DFT results

At the DFT (r2SCAN) level, VCrFe4Pt18 (I4/mmm) (-2.4% biaxial strain in the (001) plane, other dimensions held) (remark: not the ground state) shows a magnetic moment per atom of 1.0 Bohr magnetons per atom.
At the DFT (r2SCAN) level, tetragonal ordered Fe2Ga0.5Al2.5 (P4/mmm) (ferromagnetic configuration) shows a magnetic moment per atom of 0.3 Bohr magnetons per atom.
According to DFT (r2SCAN), L12-ordered Fe3Pt has a magnetic moment per atom of 2.3 Bohr magnetons per atom. Measurements on it find a saturation moment per atom of 2.24 μB (Cu3Au type, 0 K, ordered state).
According to AM05, triclinic BiTl2FeO6 (P1) (magnetic ordering: UUD) has a magnetic moment per atom of 0.2 Bohr magnetons per atom.
According to vdW-DF2, orthorhombic MnFe5Pt2 (Pmmm) (remark: doubtful: it relaxed to a cell whose proportions differ from the given one's by over 8%) has a magnetic moment per atom of 2.2 Bohr magnetons per atom.
At the hybrid DFT (HSE06) level, hexagonal Ni5Cu (P-6m2) (under biaxial strain of +1.5% in the (0001) plane) shows a magnetic moment per atom of 0.7 Bohr magnetons per atom.
According to hybrid DFT (HSE06), hexagonal manganese diboride (P6/mmm) (uniaxial [0001] strain of +2.4%, laterally clamped) has a magnetic moment per atom of 0.0 Bohr magnetons per atom. As measured, unstrained MnB2 (AlB2 type, P6/mmm) has a saturation moment per atom of 0.0833 μB (bulk magnetic measurements).
At the HSE12s level, monoclinic BaEu2Cu6Al3 (C2/m) (under biaxial strain of +1.2% in the (010) plane) shows a magnetic moment per atom of 1.3 Bohr magnetons per atom.
According to DFT-PBEsol, hexagonal Mn3ZnC2 (P6_3/mmc) (opposite spins on successive (11-20) layers) has a magnetic moment per atom of 0.0 Bohr magnetons per atom.
According to rVV10, monoclinic SnReTe4 (C2/m) has a magnetic moment per atom of 0.1 Bohr magnetons per atom.
At the DFT (r2SCAN) level, GdNiPb2 (P4/nmm) shows a magnetic moment per atom of 1.8 Bohr magnetons per atom.
According to DFT (r2SCAN), Ir3Co (I4/mmm) has a magnetic moment per atom of 0.7 Bohr magnetons per atom.
At the DFT-PBEsol level, SrFe2O6 (P-31m) (remark: not the ground state) shows a magnetic moment per atom of 0.7 Bohr magnetons per atom.
According to DFT-PBEsol, tetragonal Fe6GaSn (P4/mmm) has a magnetic moment per atom of 1.5 Bohr magnetons per atom.
At the v2-sregTM level, hexagonal ordered Ni3Zn0.5Cd0.5 (P-6m2) shows a magnetic moment per atom of 0.3 Bohr magnetons per atom.
According to DFT (r2SCAN), orthorhombic VMnIrRh (Pmmm) (under biaxial strain of +4.5% in the (001) plane) (remark: doubtful) has a magnetic moment per atom of 0.5 Bohr magnetons per atom.
According to DFT-PBEsol, orthorhombic EuZnIn (Imm2) (under biaxial strain of +0.8% in the (001) plane) has a magnetic moment per atom of 2.3 Bohr magnetons per atom. Experiment gives unstrained EuZnIn (alloy, Imma) a saturation moment per atom of 2.333 μB (in a saturating field, 5 K, magnetisation).
According to DFT (r2SCAN), trigonal Ni2CoCuIn2 (P3m1) (under biaxial strain of +3% in the (0001) plane) has a magnetic moment per atom of 0.3 Bohr magnetons per atom.
According to DFT-PBEsol, cubic MnRhCoSi (F-43m) (under biaxial strain of -2% in the (001) plane) has a magnetic moment per atom of 1.2 Bohr magnetons per atom.
According to HISS, CrAlF6 (P4/mmm) (P4/mmm order with 67% unlike pairs) has a magnetic moment per atom of 0.4 Bohr magnetons per atom.
At the r2SCAN+SOC level, hexagonal MoAu2 (P6/mmm) shows a magnetic moment per atom of 0.3 Bohr magnetons per atom.
At the DFT (r2SCAN) level, tetragonal Mn2CuGe (P4/mmm) (uudd state) shows a magnetic moment per atom of 0.0 Bohr magnetons per atom.
At the rMS-RPBEl level, monoclinic MnFe4Pt3 (Pm) (under biaxial strain of +2% in the (001) plane) shows a magnetic moment per atom of 0.0 Bohr magnetons per atom.
At the DFT-PBEsol level, tetragonal Rb3OsS4 (I4/mmm) shows a magnetic moment per atom of 0.1 Bohr magnetons per atom.